{"compound": "IrPtSi4", "space_group": "R-3m", "system": "at 2 GPa", "method": "DFT-PBE", "density of states within about 0.2 eV of the Fermi level [states/eV per atom]": 0.201}
{"compound": "simple cubic Bi", "space_group": "Pm-3m", "method": "DFT-PBEsol", "density of states within about 0.2 eV of the Fermi level [states/eV per atom]": 0.535, "mean Fermi velocity [10⁵ m/s]": 17.15}
{"compound": "Sc₃In₂Ga₃", "space_group": "P-6m2", "system": "+2% uniaxial strain along [0001]", "method": "revPBE", "density of states within about 0.2 eV of the Fermi level [states/eV per atom]": 0.829}
{"compound": "CaCu5-type LaCo₅", "method": "r2SCAN+rVV10", "density of states within about 0.2 eV of the Fermi level [states/eV per atom]": 1.331, "spin polarisation near the Fermi level [%]": -77.95, "largest spin moment on one atom [μB]": 1.758, "expt.": "ordered moment 1.76 μB (for Co, 293 K, time-of-flight neutron powder diffraction)"}
{"compound": "CuSnO2", "space_group": "P4/nmm", "method": "PBE+D3(BJ)", "density of states within about 0.2 eV of the Fermi level [states/eV per atom]": 0.375}
{"compound": "MnPTe₃", "space_group": "C2/m", "system": "-3% biaxial strain in the (001) plane, other dimensions held", "method": "vdW-DF", "density of states within about 0.2 eV of the Fermi level [states/eV per atom]": 0.414, "largest spin moment on one atom [μB]": 2.575}
{"compound": "epsilon-FeSi-type NiSi", "method": "DFT (LDA)", "density of states within about 0.2 eV of the Fermi level [states/eV per atom]": 0.352}
{"compound": "GeSi2C2Sn", "space_group": "Cm", "system": "+1.5% biaxial strain in the (100) plane, other dimensions held", "method": "DFT (LDA)", "density of states within about 0.2 eV of the Fermi level [states/eV per atom]": 0.086, "energy relative to the unstrained cell [meV/atom]": 6.607, "mean in-plane stress, positive in tension [GPa]": 4.695}
{"compound": "MoC", "space_group": "P6₃/mmc", "method": "DFT (LDA)", "density of states within about 0.2 eV of the Fermi level [states/eV per atom]": 0.383, "mean Fermi velocity [10⁵ m/s]": 3.598}
{"compound": "AgInSn₂", "space_group": "C2/m", "method": "DFT-PBE", "density of states within about 0.2 eV of the Fermi level [states/eV per atom]": 0.442, "mean Fermi velocity [10⁵ m/s]": 10.41}
{"compound": "Te", "space_group": "Pm-3m", "method": "DFT-PBE", "density of states within about 0.2 eV of the Fermi level [states/eV per atom]": 0.592}
{"compound": "PtNiSi₂", "space_group": "Pmc2₁", "method": "LDA (VWN)", "density of states within about 0.2 eV of the Fermi level [states/eV per atom]": 0.257}
{"compound": "WReS2Se2", "space_group": "P-6m2", "system": "+2.25% biaxial strain in the (0001) plane", "method": "optB88-vdW", "density of states within about 0.2 eV of the Fermi level [states/eV per atom]": 0.652, "mean in-plane stress, positive in tension [GPa]": 2.875}
{"compound": "LiNbO3-type MnSnO₃", "system": "+2% biaxial strain in the (0001) plane", "method": "DFT (LDA)", "remark": "doubtful", "density of states within about 0.2 eV of the Fermi level [states/eV per atom]": 0.096}
{"compound": "Mo7W", "space_group": "Im-3m", "method": "DFT-PBE", "density of states within about 0.2 eV of the Fermi level [states/eV per atom]": 0.558}
{"compound": "NbFe3", "space_group": "Fm-3m", "method": "DFT-PBE", "density of states within about 0.2 eV of the Fermi level [states/eV per atom]": 0.541, "mean Fermi velocity [10⁵ m/s]": 3.314, "spin polarisation near the Fermi level [%]": 9.23, "largest spin moment on one atom [μB]": 2.562}